First-principles data

When Zr3Ga2 (P4/mbm, #127) (-1.5% biaxial strain in the (001) plane) is calculated with PET-OMAD-S (machine-learned potential), the V/N is 19.2 Å³ per atom. In the lab, unstrained Zr3Ga2 (P4/mbm) shows a volume of 19.94 Å³/atom (diffraction).

We ran DFT (PBEsol) on a two-dimensional crystal of gallium(III) telluride (Ga2Te3) and found that its enthalpy of formation is -0.14 eV per atom.